DFT results

In the lab, unstrained Li3CeBi2 (P-3m1) shows a = 4.679, c = 7.478 Å (200 K, diffraction). We ran DFT (PBEsol) on Li₃CeBi₂ [#164] (-1.5% (10-10) biaxial strain) and found that its unit-cell parameter c is 7.259 Å, its volumetric mass density is 7.118 g/cm3, its ⟨d$_{NN}$⟩ is 2.861 Å, its minimum distance from Ce to its nearest neighbors is 3.233 Å, its maximum first-shell bond length around cerium is 3.731 Å and its (10-10) out-of-plane strain is 0.803 %.